beta-SbO2 | PBEsol | lowest optical-branch frequency at the BZ center (negative for an imaginary mode) 82.49 cm^-1
orthorhombic Re2V2TaSc in #44, +2.25% shear, axes [001] and [010] | PBEsol | density of electronic states g(E) within roughly 0.2 eV on either side of the Fermi level 0.461 states/eV per atom | E_strain 2.337 meV atom⁻¹ | shearing stress 2.091 GPa
orthorhombic AlGa2InSb4 in #25, under an applied pressure of 2 GPa | r2SCAN | V/N 29.4 Å³ per atom
alpha-SnO, +1% (001) biaxial strain | LDA | V/N 16.9 Å³ per atom; vs experiment: unstrained SnO (P4/nmm): volume 18.13 Å³/atom (296 K, diffraction)